Simulation summary

Q: What does DFT-LDA give for KH3Se2O6 (Pbcn)?
A: The ΔHf is -1.32 eV per atom.
In the lab, KH3Se2O6 (Pbcn) shows a formation enthalpy of -1329.1 kJ/mol (polycrystal, 298.15 K, solution calorimetry).

Q: What does r2SCAN meta-GGA give for chalcopyrite AgAlS₂ (I4̄2d)?
A: The ΔHf is -0.92 eV per atom.

Task: estimate the OFR2 result for Heusler GaMnRu₂.
Answer: ΔHf -0.29 eV per atom

Task: estimate the SCAN result for chalcopyrite As₂GeZn.
Answer: ΔHf -0.19 eV per atom
In experiments on it, the formation enthalpy is -73.2 kJ/mol.

Q: What does PBE+D3 give for ZB AsIn?
A: The ΔHf is -0.18 eV per atom.
As measured, it has a formation enthalpy of -58.6 kJ/mol (298 K).

Task: estimate the BEEF-vdW result for orthorhombic Li₂O₃Si (Cmc2₁).
Answer: ΔHf -2.58 eV per atom
Measurements on it find a formation enthalpy of -1648.5 kJ/mol (298 K).

Task: estimate the r2SCAN+D3 result for Cs3Cu2I5 (Pnma).
Answer: ΔHf -1.15 eV per atom

Task: estimate the SCAN result for alpha-MnS (Fm-3m).
Answer: ΔHf -0.99 eV per atom
Measurements on it find a formation enthalpy of -214 kJ/mol (298 K, thermochemical tables).

Task: estimate the r2SCAN-L result for AlB2-type B₂Mg (P6/mmm).
Answer: ΔHf -0.19 eV per atom
Measurements on B2Mg (P6/mmm) find a formation enthalpy of -55.66 kJ/mol (calorimetry).

Q: What does HSE06, corrected for spin-orbit coupling give for KYbSiS4 (P21)?
A: The ΔHf is -1.46 eV per atom.

Task: estimate the vdW-DF2 result for Th3P4-type La₃Se₄.
Answer: ΔHf -2.05 eV per atom
When it is measured, the formation enthalpy is -1340 kJ/mol, or -1.984 eV/atom (298 K).

Task: estimate the MS2 result for ScCl3 (R-3).
Answer: ΔHf -2.30 eV per atom
In the lab, it shows a formation enthalpy of -922 kJ/mol (298 K).